{"formula": "La2O2(O2)", "sg": "C2/m", "xc": "an estimate of Ce³⁺'s light (PBEsol ΔSCF and a learned potential's force constants)", "estimated Stokes shift of Ce³⁺ [eV]": 0.39, "estimated width of each of Ce³⁺'s two emission bands at 300 K [meV]": 282}
{"formula": "C₅Ti₆", "sg": "#12", "case": "Si at infinite dilution", "xc": "DFT-r2SCAN", "heat of solution of Si [eV]": 1.68, "heat of solution of Si at saturation [eV]": 3.13, "change of volume by one atom of Si [Å³]": 11.3}
{"formula": "Sr3Cu2O5", "sg": "Immm", "xc": "DFT-r2SCAN", "formation energy [eV per atom]": -2.16}
{"formula": "Ba₂CuLa₄O₁₀Pt", "sg": "#65", "xc": "r2SCAN+U", "formation energy [eV per atom]": -2.97}